- La3Ge7 (Cmmm): r²SCAN cell volume per atom 24 A^3/atom
- TaWB (P4/mbm, no. 127): r²SCAN cell volume per atom 13 A^3/atom
- YSc2O4 (Cmcm, no. 63): r²SCAN cell volume per atom 12 A^3/atom
- Mg3MnTe4 (I-42m): r²SCAN cell volume per atom 33 A^3/atom
- Tl2FeF5 (P4/mmm, no. 123): r²SCAN cell volume per atom 19 A^3/atom
- Bi3InSe6 (P21/m): r2SCAN+rVV10 cell volume per atom 28 A^3/atom
- Tl2Hg3Te4 (C2/c, no. 15): r2SCAN+rVV10 cell volume per atom 32 A^3/atom [experimental value: volume 31.42 Å³/atom (293 K, diffraction)]
- AgVOF4 (P21/c, no. 14): r2SCAN+rVV10 cell volume per atom 12 A^3/atom
- KHgSbS3 (C2/c, no. 15): r²SCAN cell volume per atom 28 A^3/atom [experimental value: volume 26.51 Å³/atom (diffraction)]
- MoNi8 (I4/mmm, no. 139): GGA-PBEsol cell volume per atom 11 A^3/atom
- MgAl2Si2 (P-3m1, no. 164): r²SCAN cell volume per atom 19 A^3/atom
- FeNi5 (Cmmm, no. 65): r²SCAN cell volume per atom 11 A^3/atom
- double perovskite NaLaMgWO6 (C2/m, no. 12): HSE cell volume per atom 12 A^3/atom [experimental value: volume 12.05 Å³/atom (diffraction)]
- GeS (Cmcm): r2SCAN+D4 cell volume per atom 24 A^3/atom [experimental value: GeS (Pnma): volume 20.48 Å³/atom (diffraction)]
- wolframite-type InVO4: r2SCAN+rVV10 cell volume per atom 11 A^3/atom [experimental value: InVO4 (Cmcm): volume 13.53 Å³/atom (diffraction)]
- Ga4SnSe7 (Pc, no. 7): r2SCAN+rVV10 cell volume per atom 26 A^3/atom [experimental value: volume 26.25 Å³/atom (293 K, diffraction)]